DFT results

magnesium palladium oxide MgPdO<sub>2</sub> (R-3m, no. 166), (10-10) face, 5.3 Å thick layer | PBEsol | computed bandgap: 0.00 eV
GeO<sub>8</sub>Ta<sub>3</sub> (I-42m, no. 121) | MACE-MPA-0 (machine-learned potential) | enthalpy of formation: -2.51 eV/atom
Mg6AsP3 (R-3m) | PBEsol | enthalpy of formation: -0.46 eV/atom
(11-20) rhombohedral elemental bismuth surface, 6.9 Å thick layer | WC | conduction band minimum below the vacuum level: 4.19 eV
tungsten molybdenum nitride W<sub>6</sub>MoN<sub>7</sub> (Cm, no. 8), neutral V<sub>N</sub> defect (site 5 of 7), 42-site supercell, all Δμ = 0 relative to the elemental phases | r2SCAN (remark: doubtful: it includes the strain energy of another functional's geometry) | formation energy: -0.29 eV
Al<sub>2</sub>SSe, Br<sub>Se</sub> defect in a sheet, site fraction 1/9 | PBE+D3(BJ) (remark: doubtful: it includes the strain energy of another functional's geometry) | substitution energy E<sub>sub</sub>: 0.79 eV
(111) CaF2-type cobalt disilicide surface, 15.3 Å thick layer | PBE (remark: doubtful: it includes the strain energy of another functional's geometry) | E<sub>surf</sub>: 1.45 J m⁻²
yttrium scandium aluminum nitride YScAl<sub>4</sub>N<sub>6</sub> (Pm, no. 6) | PBEsol | Sc–neighbour distance averaged over the 6 closest atoms: 2.155 angstrom | Al–neighbour distance averaged over the 6 closest atoms: 2.126 angstrom
CoNiGeSi (Pmm2), (110) surface, 8.9 Å film | r2SCAN (remark: doubtful: the cells may differ in a second way, such as a distortion that only some of them made, so their differences needn't come from the stated change) | vacuum work function: 4.84 eV
(10-10) intermetallic LaPd<sub>2</sub>In surface (P6<sub>3</sub>/mmc, no. 194), 4.0 Å thick layer | PBEsol | mean nearest-neighbour (NN) spacing: 2.683 angstrom | slab thickness between the outermost nuclei: 2.514 angstrom | minimum interatomic distance: 2.674 angstrom
GeMoSi<sub>7</sub>W<sub>3</sub> (I4mm, no. 107), neutral Ge<sub>W</sub> defect (next to 2 Ge and 8 Si), 24-site supercell, all Δμ = 0 relative to the elemental phases | PBE | formation energy: 4.93 eV
tungsten titanium sulfide WTiS<sub>4</sub> (Imma, no. 74) | PET-OMAD-S (machine-learned potential) | atomic volume: 17.4 Å³/atom
Ca<sub>4</sub>SeTe<sub>3</sub> (Pm-3m, no. 221), Bi<sub>Ca</sub> defect (next to 2 Se and 4 Te), 25% Bi substitution | PBEsol | computed largest energy gap near the Fermi level: 0.449 eV | computed energy gap between occupied and unoccupied states: 0.000 eV
Cd<sub>3</sub>Se<sub>2</sub>Te<sub>2</sub>Zn (P3m1, no. 156), neutral Cd<sub>Se</sub> defect (next to 1 Cd and 3 Zn), 32-site supercell, all Δμ = 0 relative to the elemental phases | MACE-MPA-0 (machine-learned potential) | formation energy: 2.51 eV
AlGaN2 (Cm) | PBE | average high-frequency dielectric constant: 5.157 | directionally averaged long-wavelength refractive index: 2.271 [measured: Al0.5Ga0.5N (alloy, P63mc): electronic permittivity = 4.4 (film, in the basal plane, infrared ellipsometry)]
magnesium selenide MgSe<sub>2</sub> (P6<sub>3</sub>/mmc, no. 194) | r2SCAN | unit cell dimension a: 4.167 angstrom | lattice constant c: 9.858 angstrom
CGe<sub>2</sub>Si<sub>2</sub>Sn (Imm2, no. 44) | PET-OMAD-S (machine-learned potential) (remark: without LO-TO splitting) | maximum zone-center phonon frequency (no LO-TO splitting): 533 cm-1
intermetallic BaSrPb<sub>6</sub> (Fm-3m, no. 225) | PBE | K<sub>0</sub>: 35 GPa
indium aluminum phosphide InAl<sub>4</sub>P<sub>5</sub> (R3m, no. 160), (11-20) face, 5.9 Å thick layer | PBE+D3(BJ) | computed direct gap E<sub>g</sub>,dir: 0.488 eV
intermetallic Co<sub>3</sub>NiAl<sub>4</sub> (Im-3m, no. 229) | MEAM (force field) | Debye temperature from elastic constants: 474.2 K
chalcopyrite ZnSnP2 (I-42d), (110) surface, 5.9 Å film | LDA | vacuum work function: 5.33 eV
Rb<sub>4</sub>S<sub>4</sub>Se (P-43m, no. 215) | PBEsol (remark: doubtful: it includes the strain energy of another functional's geometry) | enthalpy of formation: -0.69 eV/atom
(110) cubic gallium(III) antimonide surface, 13.2 Å thick layer | revPBE (remark: doubtful: it includes the strain energy of another functional's geometry) | E<sub>surf</sub>: 0.40 J m⁻²
Cd<sub>2</sub>S<sub>2</sub>SeZn (Cm, no. 8) | HSE06@PBE | computed bandgap: 2.06 eV